Simulation summary

We ran r²SCAN on NdSmMn4Ge4 (P4/mmm, No. 123) and found that its formation energy is -0.63 eV per atom. When ordered Na0.25Li0.75NH2 (I-4, No. 82) is calculated with r2SCAN+rVV10, the formation energy is -0.55 eV per atom. We ran r²SCAN on K2Al2Sb2O7 (P-3m1, No. 164) and found that its formation energy is -2.34 eV per atom. We ran r²SCAN on cubic CsPbBr3 (Pm-3m) and found that its formation energy is -1.48 eV per atom. We ran r²SCAN on Hf2Rh (Fd-3m) and found that its formation energy is -0.64 eV per atom. In the lab, it shows a formation enthalpy of -201 kJ/mol (give or take 0.016). We ran r²SCAN on MoZn7 (Fm-3m, No. 225) and found that its formation energy is -0.01 eV per atom. We ran GGA-PBEsol on VNiGa (P6_3/mmc, No. 194) and found that its formation energy is -0.32 eV per atom. When V3Mn4Al (Pmmm, No. 47) is calculated with r²SCAN, the formation energy is -0.29 eV per atom. We ran r²SCAN on La2RuN3 (Immm, No. 71) and found that its formation energy is -1.11 eV per atom. We ran r²SCAN on Fe6CoGe (R-3m, No. 166) and found that its formation energy is -0.08 eV per atom. We ran OFR2 on Ta4AlC3 MAX phase and found that its formation energy is -0.64 eV per atom. When olivine lithium manganese arsenate is calculated with r2SCAN+U, the formation energy is -1.95 eV per atom. We ran r²SCAN on Y3Zr2N4 (P-3m1) and found that its formation energy is -1.73 eV per atom. When KSc2F7 (Cmmm, No. 65) is calculated with r2SCAN+rVV10, the formation energy is -4.10 eV per atom. We ran r2SCAN+rVV10 on ordered InSb0.125P0.875 (F-43m, No. 216) and found that its formation energy is -0.30 eV per atom. We ran r²SCAN on beta-dicalcium silicate (P2_1/c, No. 14) and found that its formation energy is -3.31 eV per atom. Measurements on Ca2SiO4 (P21/c) find a formation enthalpy of -2252 kJ/mol, or -3.334 eV/atom (β, 298 K).